Calculated properties

DFT (r2SCAN) gives cubic Pt1 Si1 Zr1 [F$\bar{4}$3m] (on the lattice of TiPtSi) (remark: without LO-TO splitting) an ω$_{max}$(Γ) of 327 cm-1.
MACE-MPA-0 (machine-learned potential) predicts that NaCl-type ErAs (remark: without LO-TO splitting) has an ω$_{max}$(Γ) of 154 cm-1.
PBE+D3(BJ) gives W3MoS8 [P-6m2] (remark: without LO-TO splitting) an ω$_{max}$(Γ) of 467 cm-1.
r2SCAN+D3(BJ) gives rhombohedral Bi2 S3 [R$\bar{3}$m] (+0.75% biaxial strain in the (0001) plane) (remark: without LO-TO splitting) an ω$_{max}$(Γ) of 266 cm-1.
DFT-PBEsol gives orthorhombic ordered Sn$_{0.5}$Si$_{0.5}$O$_2$ [Cmmm] (+1% biaxial strain in the (001) plane) (remark: without LO-TO splitting) an ω$_{max}$(Γ) of 806 cm-1.
DFT-PBEsol gives B2 PdAl [Pm-3m] (-0.5% biaxial strain in the (110) plane) (remark: without LO-TO splitting) an ω$_{max}$(Γ) of 250 cm-1.
DFT-PBEsol gives trigonal ordered Cd$_{0.5}$Hg$_{0.5}$S [P3m1] (-3.6% biaxial strain in the (10-10) plane, other dimensions held) (remark: without LO-TO splitting) an ω$_{max}$(Γ) of 322 cm-1.
PET-MAD-S 1.6 (machine-learned potential) gives tetragonal Au2 In1 Pd1 [P4/mmm] (-2% biaxial strain in the (001) plane) (remark: without LO-TO splitting) an ω$_{max}$(Γ) of 168 cm-1.
DFT-PBEsol predicts that orthorhombic ordered Zn$_{0.5}$Hg$_{0.5}$S$_{0.5}$Te$_{0.5}$ [Pmm2] (+4.5% shear strain between [100] and [001]) (remark: without LO-TO splitting) has an ω$_{max}$(Γ) of 244 cm-1.
PET-OMat-S (machine-learned potential) predicts that PtCu2 [P-3m1] (remark: without LO-TO splitting) has an ω$_{max}$(Γ) of 245 cm-1.
DFT-PBEsol gives orthorhombic ordered AlAs$_{0.5}$Sb$_{0.5}$ [Pmm2] (remark: without LO-TO splitting) an ω$_{max}$(Γ) of 357 cm-1.
EAM (force field) predicts that trigonal Co2 Cu3 Ni1 [P$\bar{3}$m1] (remark: without LO-TO splitting) has an ω$_{max}$(Γ) of 306 cm-1.
DFT-PBEsol predicts that zinc-blende HgSe [F$\bar{4}$3m] (+1.5% biaxial strain in the (001) plane) (remark: without LO-TO splitting) has an ω$_{max}$(Γ) of 124 cm-1. Experiment gives unstrained HgSe (F-43m) a highest zone-centre phonon of 133 cm⁻¹ (90 K, Raman scattering).
PET-OMAD-S (machine-learned potential) predicts that rhombohedral C3 Zn4 [R$\bar{3}$m] (remark: without LO-TO splitting) has an ω$_{max}$(Γ) of 505 cm-1.
PET-OMAD-S (machine-learned potential) gives PbSrTi2O6 [P4/mmm] (on the lattice of BaSrTi2O6) (remark: without LO-TO splitting) an ω$_{max}$(Γ) of 741 cm-1.
PET-MAD-S 1.6+D3(BJ) (machine-learned potential) predicts that SiH [P-3m1] (remark: without LO-TO splitting) has an ω$_{max}$(Γ) of 2191 cm-1.
GFN1-xTB (tight binding) predicts that monoclinic ordered Si$_{0.5}$Ge$_{0.25}$Sn$_{0.25}$ [Pm] (+1.5% biaxial strain in the (010) plane) (remark: without LO-TO splitting) has an ω$_{max}$(Γ) of 481 cm-1.
DFT-PBEsol predicts that trigonal ordered Hg$_{0.5}$Zn$_{0.5}$Se$_{0.5}$Te$_{0.5}$ [P3m1] (+3% biaxial strain in the (11-20) plane, other dimensions held) (remark: without LO-TO splitting) has an ω$_{max}$(Γ) of 182 cm-1.
DFT (r2SCAN) gives hcp Ag (-3.6% biaxial strain in the (0001) plane, other dimensions held) (remark: without LO-TO splitting) an ω$_{max}$(Γ) of 187 cm-1.
PET-OMat-S (machine-learned potential) gives monoclinic Hf3 Mo1 N2 [Cc] (remark: without LO-TO splitting) an ω$_{max}$(Γ) of 570 cm-1.
PBE+D3 gives LiH [Fm-3m] (remark: without LO-TO splitting) an ω$_{max}$(Γ) of 661 cm-1. As measured, LiH (Fm-3m) has a highest zone-centre phonon of 592 cm⁻¹ (zone-centre TO phonon).
DFT-PBEsol gives dhcp Al [P6$_3$/mmc] (remark: without LO-TO splitting) an ω$_{max}$(Γ) of 322 cm-1.
PET-MAD-S 1.6 (machine-learned potential) gives orthorhombic Ag1 Te1 Tl1 [Pnma] (remark: without LO-TO splitting) an ω$_{max}$(Γ) of 129 cm-1.
DFT-PBEsol predicts that anatase-type ZrO$_2$ (-2.25% uniaxial strain along [001], other dimensions held) (remark: without LO-TO splitting) has an ω$_{max}$(Γ) of 628 cm-1. Measurements on unstrained ZrO2 (monoclinic, P21/c) find a highest zone-centre phonon of 753 cm⁻¹ (powder, Raman spectroscopy).